First-principles data

DFT (PBEsol) run on Ge₃Si₃N₈ (space group C2) finished: me* = 0.37 m_0
DFT (PBE) run on BiSb₃Se₆, 2D sheet finished: theoretical band gap Eg = 0.6 eV
DFT-LDA run on ScInN2 (space group P4/mmm) (remark: doubtful) finished: mh* (harmonic average over directions) = 0.517 m_0
PET-MAD-S 1.6 (machine-learned potential) run on rutile SnO₂ (space group P4₂/mnm), under +2.4% shear between [100] and [001] finished: elastic strain energy = 2.120 meV/atom, shearing stress = 2.346 GPa
Tersoff (force field) run on SiO2 (space group Ima2), +1% biaxial strain in the (001) plane finished: volume = 19 Å³/atom [measured: unstrained SiO2 (P3221): volume = 13.03 Å³/atom (diffraction)]
DFT (PBE) run on ZnPbTe₂ (space group R3̄m) finished: volume = 29 Å³/atom
PBE+U run on Pt₂NiP₂O₁₀ (space group P2₁/c) finished: net magnetic moment μ = 0.0 μB/atom
DFT (PBE) run on Nb₂ZrHf₃N₆ (space group P3m1), -2% biaxial strain parallel to (0001) finished: cell parameter a = 3.132 angstrom, lattice parameter c = 15.88 angstrom, density ρ = 11.04 g/cc, average nearest-neighbor distance = 2.226 angstrom, minimum first-shell distance around Hf = 2.212 angstrom, maximum distance from Hf to its first-shell neighbors = 2.261 angstrom
PET-OMat-S (machine-learned potential) run on Al4SbAs3 (space group P3m1) finished: GH = 34.39 GPa, Young's modulus (Voigt–Reuss–Hill average) = 86.61 GPa, elastic stiffness constant C11 = 107.3 GPa, elastic stiffness constant C12 = 38.04 GPa, elastic stiffness constant C13 = 30.72 GPa, elastic stiffness constant C33 = 126.2 GPa
HSE06+D4 run on ThLi₂N₂ (space group P3̄), P = 6 GPa finished: theoretical band gap Eg = 3.2 eV
r2SCAN meta-GGA run on SnSiGe₂ (space group Pmm2), -1% biaxial strain parallel to (010) finished: cell parameter a = 4.083 angstrom, lattice parameter b = 4.159 angstrom, lattice parameter c = 17.36 angstrom, density ρ = 4.935 g/cc, average nearest-neighbor distance = 2.489 angstrom, minimum first-shell distance around Sn = 2.557 angstrom
DFT (PBE) run on PtFe₂Mn (space group Pmm2) finished: net magnetic moment μ = 2.3 μB/atom
rigid-ion Morse (force field) run on Zn₃Mg₄O₇ (space group C2/m), C2/m atomic arrangement with 52% mixed pairs finished: volume = 9 Å³/atom
DFT (PBEsol) run on Sc₃BSn (space group Pm3̄m), +1% uniaxial strain parallel to [111] finished: volume = 20 Å³/atom [measured: unstrained Sc3BSn (Pm-3m): volume = 19.10 Å³/atom (diffraction)]
DFT (PBE) run on Pb3HfTi2O9 (space group Cmmm) (remark: doubtful) finished: me* = 0.79 m_0
PET-OMAD-S (machine-learned potential) run on AlIn₃P₄ (space group R3m), under biaxial strain of +2% in the (0001) plane, other dimensions fixed finished: elastic strain energy = 9.436 meV/atom, direction-averaged in-plane stress σip (positive for tension) = 2.991 GPa
r2SCAN meta-GGA run on Rh₂Th (space group P6₃/mmc) finished: softest optical mode frequency at q = 0 (negative if unstable) = 60.77 cm⁻¹
r2SCAN meta-GGA run on In₃Ni₂ (space group P3̄m1), P = 16 GPa finished: density of electronic states g(E) within roughly 0.2 eV on either side of the Fermi level = 0.277 states/eV per atom
rSCAN run on NiO, 2D sheet (remark: doubtful) finished: electron work function = 5.0 eV
DFT-LDA run on SiGe (space group P3̄m1), -1.5% uniaxial strain parallel to [0001] finished: softest optical mode frequency at q = 0 (negative if unstable) = 62.43 cm⁻¹
DFT (PBEsol) run on Ru₂B₃ (space group P6₃/mmc), under biaxial strain of +1% in the (0001) plane, other dimensions fixed finished: average nearest-neighbor distance = 2.055 angstrom, minimum first-shell distance around B = 1.862 angstrom, maximum distance from B to its first-shell neighbors = 2.193 angstrom
rev-vdW-DF2 run on ScGe₂SbTe₅ (space group P3m1) finished: mh* (harmonic average over directions) = 0.108 m_0
DFT (PBEsol) run on Zn₄MgS₄Se (space group R3m), [0001] axis strained by +4.5%, remaining dimensions unchanged finished: me* = 0.14 m_0
HSEsol run on Zn₂MgO₃ (space group P2₁/m) (remark: doubtful: it includes the strain energy of another functional's geometry) finished: relative energy E_rel (reference: P2/m ordering) = 0.616 meV/atom